| Crystal | Space group | System | Theory | Remark | Result | observed |
|---|---|---|---|---|---|---|
| bridgmanite (magnesium metasilicate) | Pnma | platinum dopant on a magnesium site, site fraction 1/8 | GGA-PBEsol | - | net spin moment of the cell 2 μB; largest spin moment on one atom 1.167 μB | - |
| Ga2MnMg6 | P-62m | (10-10) surface plane, d_slab = 20.8 Å | DFT-LDA | not the ground state; doubtful: it includes the strain energy of another functional's geometry | surface energy 0.88 J/m² | - |
| Zn4CaGe3 | P4/mmm | neutral vacancy on the germanium sublattice (8-fold site), 32-atom supercell, elemental reference states | BEEF-vdW | doubtful: it includes the strain energy of another functional's geometry | defect formation energy -0.43 eV | - |
| Y2C electride | R-3m | (11-20) surface, 7.1 Å film | r²SCAN | - | work function 2.81 eV | Y2C (R-3m): work function = 2.9 eV (polycrystal, photoelectron spectroscopy) |